DFT results

triclinic Na4O5Te [P-1], at p = 16 GPa
functional: PBE
cell volume per atom: 10.7 A^3/atom
measured: Na4O5Te (P-1) at ambient pressure: volume 11.88 Å³/atom (diffraction)

cubic Ag3Sn [Pm-3m]
functional: WC
cell volume per atom: 18.5 A^3/atom
measured: Ag3Sn (Pmmn): volume 18.49 Å³/atom (diffraction)

CrB-type CaSi [Cmcm]
functional: r2SCAN
cell volume per atom: 23.8 A^3/atom
measured: volume 24.22 Å³/atom (diffraction)

orthorhombic GeNi2Si [Pmc21], biaxially strained by -1% in the (010) plane
functional: PBE
cell volume per atom: 12.8 A^3/atom